Formula; Space group; Method; Computed bandgap [eV]; experiment
sulvanite-type TaCu3Te4; -; DD-RSH-CAM with spin-orbit coupling; 1.81; -
GdLiTe2; R-3m; DFT-HSE06; 1.29; -
Na2HgO2; I4/mmm; DFT-HSE06; 2.90; -
PtTi3N; Cmcm; DFT-r2SCAN; 0.00; -
Ti10Si3As3; P-62m; DFT-r2SCAN; 0.00; -
BiInS3; P21/m; r2SCAN+rVV10; 1.58; BiInS3 (Pnma): band gap 1.3 eV (film, 500 nm, optical absorption)
Cd3MgSe4; P-43m; DFT-HSE06; 2.04; -
TaYB4; P6/mmm; DFT-r2SCAN; 0.00; -
rock-salt GaTe; Fm-3m; r2SCAN+rVV10; 0.00; GaTe (layered, C2/m): band gap 1.8 eV (0 K)
SnSr2O4; P42/ncm; DFT-HSE06; 4.57; SnSr2O4 (Cmce): optical gap 4.6 eV (roughly, at an unstated temperature, by optical absorption)
Zn2SiS4; I-4; DFT-HSE06; 3.80; -
Zn3LaAs3; Pnma; DFT-r2SCAN; 0.35; -